Calculated properties

According to CAM-B3LYP, KV2O13I3 (#46) (r²SCAN-relaxed geometry) has a calculated electronic band gap of 5.76 eV.
Experiment gives OsS2 (Pa-3) an optical gap of 2.0 eV (298 K). According to mBJ, erlichmanite (OsS2) (r²SCAN-relaxed geometry) has a calculated electronic band gap of 0.38 eV.
At the DFT-LDA level, rock-salt MgS (#225) shows a calculated electronic band gap of 2.65 eV.
Experimentally, Si (Fd-3m) has a band gap of 1.12 eV (diamond cubic, 300 K, absorptance spectroscopy with Tauc analysis). According to LAK, diamond cubic Si (r²SCAN-relaxed geometry) has a calculated electronic band gap of 1.14 eV.
Measurements on CuN3 (I41/a) find a band gap of 4.17 eV. According to r2SCAN0, CuN3 (#88) has a calculated electronic band gap of 3.73 eV.
Experimentally, In2Na2GeSe6 (Cc) has a band gap of 2.47 eV (powder, UV-vis-NIR diffuse reflectance). At the G0W0@r2SCAN level, In2Na2GeSe6 (#9) (geometry from r2SCAN plus rVV10 nonlocal correlation) shows a calculated electronic band gap of 3.00 eV.
In the lab, Cr2O3 (R-3c) shows a band gap of 3.3 eV (crystalline). According to LC-ωPBE, Cr2O3 (R-3c) (on the r2SCAN+U structure) has a calculated electronic band gap of 10.18 eV.
In the lab, BiI3 (R-3) shows a band gap of 1.73 eV (trigonal layered, bulk). At the DD-r2SCANH with spin-orbit coupling level, rhombohedral BiI3 (geometry from r2SCAN plus rVV10 nonlocal correlation) shows a calculated electronic band gap of 2.19 eV.
According to r2SCAN+D4, calcite-type GaBO3 (R-3c) has a calculated electronic band gap of 5.14 eV.
Measurements on FeYO3 (Pnma) find a band gap of 2.6 eV (n-type). At the HISS level, orthorhombic FeYO3 (after r2SCAN+U structural relaxation) shows a calculated electronic band gap of 4.64 eV.
At the DFT-LDA level, chalcopyrite MnGeAs2 shows a calculated electronic band gap of 0.00 eV.
At the revPBE+D3 level, delafossite AlCuO2 (#166) shows a calculated electronic band gap of 1.88 eV.
According to HSE06+D3, BSb (F-43m) has a calculated electronic band gap of 1.18 eV.
According to G0W0@r2SCAN+U with spin-orbit coupling, cubic VO (after r2SCAN+U structural relaxation) has a calculated electronic band gap of 2.83 eV.
In the lab, SnAg2BaS4 (I222) shows a band gap of 1.88 eV (orthorhombic, single crystal). At the HSE06 hybrid DFT level, SnAg2BaS4 (#23) (r²SCAN-relaxed geometry) shows a calculated electronic band gap of 1.39 eV.
Experiment gives ZnLiN (F-43m) a band gap of 1.98 eV (photoacoustic spectroscopy). At the G0W0@r2SCAN level, half-Heusler ZnLiN (r²SCAN-relaxed geometry) shows a calculated electronic band gap of 2.00 eV.
In the lab, NaCl (Fm-3m) shows a band gap of 9.1 eV. At the QSGW level, B1 NaCl (r²SCAN-relaxed geometry) shows a calculated electronic band gap of 9.78 eV.
In experiments on TlAgSe2 (phase not stated), the band gap is 0.72 eV. At the HSE06 with spin-orbit coupling level, TlAgSe2 (P-31m) (on the HSE06 structure) shows a calculated electronic band gap of 0.00 eV.
According to r2SCAN with spin-orbit coupling, Ga5Ba4LiSe12 (#114) (geometry from r2SCAN plus rVV10 nonlocal correlation) has a calculated electronic band gap of 2.35 eV.
Measurements on Sr2ZnSn2OS6 (P-421m) find a band gap of 3.52 eV (tetragonal). According to optB88-vdW, Sr2ZnSn2OS6 (P-421m) has a calculated electronic band gap of 1.79 eV.
Experimentally, CaZnOS (P63mc) has a band gap of 4.27 eV (powder, diffuse reflectance). At the DD-r2SCANH with spin-orbit coupling level, CaZnOS (P63mc) (on the r2SCAN structure) shows a calculated electronic band gap of 4.90 eV.
At the PBE0 level, TlInP2Se6 (P-1) (on the r2SCAN+rVV10 structure) (remark: it relaxed far from the starting structure) shows a calculated electronic band gap of 2.80 eV.
According to DFT-LDA, CdI2-type MgI2 (P-3m1) has a calculated electronic band gap of 3.30 eV.
In the lab, Pb2Nb2O15Se4 (monoclinic) shows a band gap of 3.15 eV. According to r2SCAN+rVV10, corrected for spin-orbit coupling, Pb2Nb2O15Se4 (#15) has a calculated electronic band gap of 2.93 eV.
According to HSE06, corrected for spin-orbit coupling, W3Eu2O12 (#15) has a calculated electronic band gap of 3.27 eV.
In experiments on Bi4O9B2 (P21/c), the band gap is 3.02 eV. At the r2SCAN+rVV10 level, Bi4O9B2 (#14) shows a calculated electronic band gap of 3.23 eV.
According to vdW-DF-cx, Mn2BaP2 (#139) has a calculated electronic band gap of 0.00 eV.
At the B3LYP level, NdN (#225) (remark: 4f levels left out) shows a calculated electronic band gap of 1.09 eV.
When Na2Ti6O13 (C2/m) is measured, the band gap is 3.5 eV (powder). At the PBEsol-1/2 level, Na2Ti6O13 (C2/m) (on the r2SCAN structure) shows a calculated electronic band gap of 4.44 eV.
According to HISS, CuHgSe2O6 (#14) (r²SCAN-relaxed geometry) has a calculated electronic band gap of 4.75 eV.
According to LAK, skutterudite RhAs3 has a calculated electronic band gap of 0.00 eV.
As measured, ThO2 (Fm-3m) has a band gap of 6.0 eV (fluorite). According to G0W0@PBE, thorianite (ThO2) (r²SCAN-relaxed geometry) has a calculated electronic band gap of 6.62 eV.